First-principles data

At the HSE06@PBE level, GeSi<sub>5</sub>N<sub>8</sub> (Pm, no. 6) ((010) in-plane biaxial strain of -1.2%) shows a calculated band gap of 5.41 eV.

According to HSE06@PBE, a sheet of GeSe (cell parameters taken from GeS) has a calculated lowest direct bandgap of 1.068 eV.

At the HSEsol level, Ge<sub>2</sub>ZrHfO<sub>6</sub> (Pmm2, no. 25) shows a calculated lowest direct bandgap of 2.909 eV.

At the SevenNet-l3i5 (machine-learned potential) level, a sheet of PtS<sub>2</sub> shows a mean 2D Young's modulus of 57.63 N/m.

At the DFT-PBE level, Li6InAuS4 (R-3) (remark: doubtful) shows an orientationally averaged effective hole mass (harmonic average) of 0.906 m_e.

At the PET-OMAD-S (machine-learned potential) level, TiO<sub>2</sub>(B) shows a relative total energy (Pbcn phase taken as zero) of -13.15 meV per atom.

At the DFT-PBEsol level, BaSrZr2O6 (Amm2) shows a formation energy from the elements of -3.39 eV per atom.

At the SevenNet-0 (machine-learned potential) level, LuYAl2O6 (P4/mmm) (at 3 GPa) shows a V/N of 9.9 Å^3/atom.

At the hybrid DFT (HSE06) level, a sheet of MoWSe<sub>4</sub> shows an electron affinity of 3.44 eV.

At the DFT (r2SCAN) level, InAgCa<sub>2</sub>O<sub>4</sub> (P4/mmm, no. 123) shows a calculated band gap of 1.67 eV.

At the BLYP level, TiRuC (P-62m) shows an electronic density of states near the Fermi level (within about 0.2 eV) of 0.633 states/eV per atom.

At the PBE+D3(BJ) level, CrWAs<sub>2</sub>Cl<sub>2</sub> (P-6m2, no. 187) shows an a-axis length of 2.974 Å, a c of 13.38 Å, a volumetric mass density of 7.397 g/cm3 and a nearest-neighbor distance averaged over all atoms of 2.505 Å.

According to PBE+D3, orthorhombic MgGeN<sub>2</sub> (Pna2<sub>1</sub>, no. 33) ((100) in-plane biaxial strain of +1%) has a ΔE vs. the undeformed cell of 2.083 meV per atom and a direction-averaged in-plane stress σ<sub>ip</sub> (positive for tension) of 2.626 GPa.

According to PET-MAD-S 1.6 (machine-learned potential), hexagonal MoP has a lowest zone-center optical phonon frequency (negative if imaginary) of 342.4 cm^-1.

At the DFT-PBEsol level, Ba2TiSnO6 (Amm2) (+2.4% uniaxial strain along [100], other dimensions held) shows a nearest-neighbor distance averaged over all atoms of 2.132 Å, a minimum first-shell distance around Sn of 2.041 Å and a largest Sn–ligand distance in the first coordination shell of 2.137 Å.

At the SevenNet-0 (machine-learned potential) level, Sn<sub>2</sub>NiCu<sub>5</sub> (Pmm2, no. 25) (+1.6% uniaxial deformation along [010]) shows a V/N of 14.1 Å^3/atom.

Experimentally, unstrained BN (P63/mmc) has a volume of 9.04 Å³/atom (diffraction). According to GFN1-xTB (tight binding), BN (P6<sub>3</sub>/mmc, no. 194) ((0001) in-plane biaxial strain of +2%) has a V/N of 9.5 Å^3/atom.

In the lab, HfO2 (phase not stated) shows a band gap of 5.6 eV (approximate, gate dielectric). According to MS2, ferroelectric orthorhombic HfO<sub>2</sub> has a calculated band gap of 4.53 eV.

According to DFT (LDA), In<sub>4</sub>P<sub>2</sub>AsSb (P-42m, no. 111) (remark: without LO-TO splitting) has a maximum zone-center phonon frequency (no LO-TO splitting) of 302 cm^-1.

At the DFT-PBE level, Si<sub>3</sub>C (R3m, no. 160) shows a V/N of 14.8 Å^3/atom.

At the PBE+D3(BJ) level, Al<sub>2</sub>SeS (P-6m2, no. 187) ((0001) in-plane biaxial strain of -1.6%) shows a lowest zone-center optical phonon frequency (negative if imaginary) of 25.36 cm^-1.

At the DFT (r2SCAN) level, Al<sub>2</sub>YLaO<sub>6</sub> (R32, no. 155) (+2.4% uniaxial deformation along [11-20]) shows an axial stress under uniaxial loading (tensile positive) of 7.394 GPa.

At the DFT (LDA) level, antiperovskite Co<sub>3</sub>ZnC shows a compression modulus of 264 GPa.

At the DFT (r2SCAN) level, VTaO<sub>5</sub> (I4mm, no. 107) (cell parameters taken from TaNbO<sub>5</sub>) shows a calculated lowest direct bandgap of 0.315 eV.